crystal, space group, case, method, remark, mean atomic volume [Å³/atom], experiment
rhombohedral TiInF₆, "R3̄m, no. 166", -, SevenNet-l3i5 (machine-learned potential), -, 13.2, -
monoclinic C₃H₆MoN₂O₆, "P2₁/m, no. 11", -, rVV10, -, 10.6, "volume = 10.82 Å³/atom (173 K, diffraction)"
monoclinic Ca₃Zn₂CdS₃Se₃, "Cm, no. 8", -, DFT-r2SCAN, -, 26.3, -
tetragonal V₃PdCu, "I4mm, no. 107", +3% (001) biaxial strain, PET-OMat-S (machine-learned potential), -, 13.8, -
trigonal AlGeTe₃, "P3̄1m, no. 162", -, rev-vdW-DF2, -, 29.9, -
rhombohedral Si₄CSn₃, "R3m, no. 160", under 3 GPa pressure, SevenNet-0 (machine-learned potential), doubtful: it relaxed to a cell whose proportions differ from the given one's by over 8%, 21.5, -
rhombohedral C₄Cl₃CoO₄Si, "R3, no. 146", -, rVV10, -, 18.7, -
orthorhombic calcium magnesium dioxide, "Pmmn, no. 59", -, rigid-ion Morse (force field), -, 11.6, -
rhombohedral ZrTiPt₂Si₂, "R3m, no. 160", -, DFT-PBEsol, -, 17.6, -
monoclinic VTi₅C₆, "C2/m, no. 12", +1.5% (100) biaxial strain, MACE-MPA-0 (machine-learned potential), -, 10.1, -
cubic TiTaFeIr, "F4̄3m, no. 216", -, DFT-r2SCAN, -, 14.9, -
orthorhombic Al₂PoTe₂, "Imm2, no. 44", -, optB88-vdW, -, 34.1, -
trigonal Hf₄SnS₇Se₃, "P3m1, no. 156", +0.8% uniaxial deformation along [112̄0], PET-OMat-S+D3(BJ) (machine-learned potential), -, 22.7, -
tetragonal dizinc titanate, "P4₃22, no. 95", -, DFT-PBEsol, -, 10.8, volume = 10.81 Å³/atom (diffraction)
CsCr5Se8, C2/m, at 2 GPa, PET-OMat-S (machine-learned potential), -, 21.7, -
monoclinic H₄MnO₂Cl₂, "C2/m, no. 12", -, DFT-r2SCAN, not the ground state, 12.8, volume = 13.22 Å³/atom (diffraction)